Simulation summary

BaCd$_{2}$P$_{2}$ [P$\bar{3}$m1]
functional: PET-OMAD-S (machine-learned potential)
cell volume per atom: 25 A^3/atom

B1 yttrium(III) nitride
functional: r²SCAN
cell volume per atom: 15 A^3/atom
measured: volume = 14.50 Å³/atom (diffraction)

tantalum(V) oxide [Pmmn]
functional: SevenNet-0 (machine-learned potential)
cell volume per atom: 14 A^3/atom
measured: Ta2O5 (Pmmm): volume = 12.73 Å³/atom (diffraction)

La2InScO6 [R3]
functional: SevenNet-0 (machine-learned potential)
cell volume per atom: 14 A^3/atom